{"formula": "NiFe", "sg": "R-3m", "xc": "SCAN", "remark": "doubtful: it includes the strain energy of another functional's geometry", "ΔEf [eV atom⁻¹]": -0.03}
{"formula": "RhCo3", "sg": "P-6m2", "xc": "PBEsol", "ΔEf [eV atom⁻¹]": 0.06}
{"formula": "hafnium tantalum niobium carbide Hf2TaNbC4", "sg": "I4/mmm, tetragonal", "xc": "MS2", "remark": "doubtful: it includes the strain energy of another functional's geometry", "ΔEf [eV atom⁻¹]": -0.80}
{"formula": "tantalum niobium phosphide TaNb3P4", "sg": "P3m1, trigonal", "xc": "PBEsol", "ΔEf [eV atom⁻¹]": -0.17}
{"formula": "BeSiCS", "case": "two-dimensional (2D) nanosheet", "xc": "PBE", "ΔEf [eV atom⁻¹]": 0.14}
{"formula": "IrPtGeSi", "sg": "Pmn21", "xc": "LAK", "remark": "doubtful: it includes the strain energy of another functional's geometry", "ΔEf [eV atom⁻¹]": -0.55}
{"formula": "NbIr intermetallic", "sg": "Pmma, orthorhombic", "xc": "SevenNet-l3i5 (machine-learned potential)", "ΔEf [eV atom⁻¹]": -0.52}
{"formula": "PbSi4C5", "sg": "R3m, rhombohedral", "xc": "PBE", "ΔEf [eV atom⁻¹]": 0.25}
{"formula": "hafnium tin selenide HfSnSe4", "sg": "Cm, monoclinic", "xc": "AM05", "remark": "doubtful: it includes the strain energy of another functional's geometry", "ΔEf [eV atom⁻¹]": -0.62}
{"formula": "aluminum hafnium zirconium carbide Al4HfZrC5", "sg": "R3m, rhombohedral", "xc": "PBEsol", "ΔEf [eV atom⁻¹]": -0.43}
{"formula": "Al4P3As", "sg": "Cm", "xc": "PW91", "remark": "doubtful: it includes the strain energy of another functional's geometry", "ΔEf [eV atom⁻¹]": -0.64}
{"formula": "lanthanum iron cobalt oxide La2FeCoO6", "sg": "C2/m, monoclinic", "xc": "PBEsol", "ΔEf [eV atom⁻¹]": -2.45}
{"formula": "niobium zirconium tin oxide NbZrSnO6", "sg": "P3m1, trigonal", "xc": "WC", "remark": "doubtful: it includes the strain energy of another functional's geometry", "ΔEf [eV atom⁻¹]": -2.65}
{"formula": "ScLaBiRuO6", "sg": "R3, rhombohedral", "xc": "PBEsol", "ΔEf [eV atom⁻¹]": -2.31}
{"formula": "VNbCN", "sg": "P3m1, trigonal", "xc": "PBEsol", "ΔEf [eV atom⁻¹]": -0.86}
{"formula": "Co3Au3Sn2 intermetallic", "sg": "Amm2, orthorhombic", "xc": "PBEsol", "ΔEf [eV atom⁻¹]": 0.16}
{"formula": "tantalum iron boride Ta3Fe5B2", "sg": "P4/mbm, tetragonal", "xc": "PBE", "ΔEf [eV atom⁻¹]": -0.45}
{"formula": "SiC", "sg": "P-6m2, hexagonal", "xc": "PBE+D2", "remark": "doubtful: it includes the strain energy of another functional's geometry", "ΔEf [eV atom⁻¹]": 0.99, "experiment": "SiC (F-43m): formation enthalpy = -73.1 kJ/mol (give or take 0.033, at 298 K)"}
{"formula": "gallium aluminum nitride Ga5Al3N8", "sg": "P3m1, trigonal", "xc": "MACE-MPA-0 (machine-learned potential)", "ΔEf [eV atom⁻¹]": -0.88}
{"formula": "strontium aluminum tantalum telluride Sr2AlTaTe6", "sg": "C2/m, monoclinic", "xc": "MACE-MPA-0 (machine-learned potential)", "ΔEf [eV atom⁻¹]": -0.72}
{"formula": "Cd2ZnSeTe2", "sg": "Imm2, orthorhombic", "xc": "PBE", "ΔEf [eV atom⁻¹]": -0.45}
{"formula": "Mg2SSe", "sg": "P3m1, trigonal", "xc": "PET-OMat-S (machine-learned potential)", "ΔEf [eV atom⁻¹]": -1.33}
{"formula": "KScZr2O6", "sg": "Amm2", "xc": "LDA", "remark": "doubtful: it includes the strain energy of another functional's geometry", "ΔEf [eV atom⁻¹]": -3.42}
{"formula": "Al4B4N7P", "sg": "Pmm2", "xc": "LDA", "remark": "doubtful: it includes the strain energy of another functional's geometry", "ΔEf [eV atom⁻¹]": -0.86}
{"formula": "IrO2", "sg": "P42/mnm", "xc": "PBE", "remark": "doubtful: it includes the strain energy of another functional's geometry", "ΔEf [eV atom⁻¹]": -0.82, "experiment": "formation enthalpy = -242 kJ/mol"}
{"formula": "Pt6GeSi2", "sg": "P31m, trigonal", "xc": "PBE", "remark": "doubtful: it includes the strain energy of another functional's geometry", "ΔEf [eV atom⁻¹]": -0.47}
{"formula": "stannite Ag2ZnSiS4", "xc": "PBE", "ΔEf [eV atom⁻¹]": -0.47}
{"formula": "tantalum niobium molybdenum phosphide TaNbMo2P4", "sg": "Pmm2, orthorhombic", "xc": "r²SCAN", "ΔEf [eV atom⁻¹]": -0.87}
{"formula": "GeSb2Te4", "sg": "I-4m2, tetragonal", "xc": "LDA", "ΔEf [eV atom⁻¹]": 0.03, "experiment": "GeSb2Te4 (layered tetradymite-like, R-3m): formation enthalpy = -0.1172 eV/atom (298 K, silver-saturated, extrapolated from 455-505 K, EMF of galvanic cells)"}
{"formula": "PtBi2 intermetallic", "sg": "P-3m1, trigonal", "case": "started as C2/m", "xc": "r²SCAN", "remark": "doubtful: it includes the strain energy of another functional's geometry", "ΔEf [eV atom⁻¹]": -0.22}
{"formula": "AlFe2Si", "sg": "Fm-3m", "xc": "r²SCAN", "remark": "doubtful: it includes the strain energy of another functional's geometry", "ΔEf [eV atom⁻¹]": -0.22}
{"formula": "cubic CsPbCl3", "sg": "Pm-3m, cubic", "xc": "LAK", "ΔEf [eV atom⁻¹]": -1.88}